Computed values

1. CoFe<sub>2</sub>Mn [Pmmm]: MEAM (force field) volume 12 Å3/atom
2. Cs4Co3NiF12 [I4/mmm]: PBE+U volume 16 Å3/atom
3. Al<sub>4</sub>S<sub>2</sub>SeTe [P3m1]: PBE+D3(BJ) volume 24 Å3/atom
4. Ni [Fm-3m]: r2SCAN volume 11 Å3/atom; vs measured: volume 10.94 Å³/atom (diffraction)
5. rock-salt PbTe: PBE+SOC volume 36 Å3/atom; vs measured: volume 33.36 Å³/atom (120 K, diffraction)
6. Pb2InVO6 [P4/mmm], at 4 GPa: PET-OMat-S (machine-learned potential) volume 13 Å3/atom
7. In5P4As [Imm2]: PBE+D4 volume 26 Å3/atom
8. H<sub>2</sub>O<sub>3</sub>Sn<sub>2</sub> [R-3]: r2SCAN+D3(BJ) (remark: doubtful: the cells may differ in a second way, such as a distortion that only some of them made, so their differences needn't come from the stated change) volume 13 Å3/atom
9. WC-type NbN [P-6m2], at 6 GPa: PBEsol volume 10 Å3/atom; vs measured: NbN (P-6m2) at ambient pressure: volume 10.44 Å³/atom (diffraction)
10. Co2Ni2GeSi3 [Pm]: PBEsol volume 12 Å3/atom
11. AsBi<sub>2</sub>In<sub>2</sub>Lu [P-6m2], pressure: 1.5 GPa: SCAN volume 34 Å3/atom
12. NbAg [R-3m]: PBE volume 18 Å3/atom
13. TiSiO4 [Cmmm]: LDA+U volume 9 Å3/atom
14. BiBrCl<sub>5</sub>Cs<sub>2</sub>In [I4mm]: PET-OMat-S (machine-learned potential) volume 39 Å3/atom
15. BaSrZr2O6 [Amm2], started as Amm2: PBE volume 15 Å3/atom
16. Ge<sub>3</sub>Mo<sub>2</sub>Si [Pm], +3% (001) biaxial strain: PET-OMat-S (machine-learned potential) volume 16 Å3/atom
17. Al<sub>4</sub>PbSi [R3m]: MACE-MPA-0 (machine-learned potential) (remark: doubtful: it relaxed to a cell whose proportions differ from the given one's by over 8%) volume 21 Å3/atom
18. C [Fd-3m]: LDA volume 6 Å3/atom; vs measured: volume 5.67 Å³/atom (323 K, diffraction)
19. Ge<sub>3</sub>Ni<sub>2</sub>PdTaTi<sub>2</sub> [Amm2], -0.75% (001) biaxial strain: PBEsol volume 14 Å3/atom
20. O<sub>8</sub>Ti<sub>3</sub>Zr [P2], uniaxially strained by -0.8% along [001]: rigid-ion Morse (force field) volume 11 Å3/atom
21. IrMo [R-3m]: PBE volume 15 Å3/atom; vs measured: IrMo (Pmma): volume 14.64 Å³/atom (diffraction)
22. C<sub>5</sub>HfNb<sub>2</sub>Ta<sub>2</sub> [R-3m]: PET-MAD-S 1.6 (machine-learned potential) volume 11 Å3/atom
23. Co<sub>3</sub>FeNi [Cm], -1.5% (001) biaxial strain: PET-OMat-S (machine-learned potential) volume 11 Å3/atom
24. Hf<sub>2</sub>O<sub>8</sub>TiW [Pm]: PBEsol volume 12 Å3/atom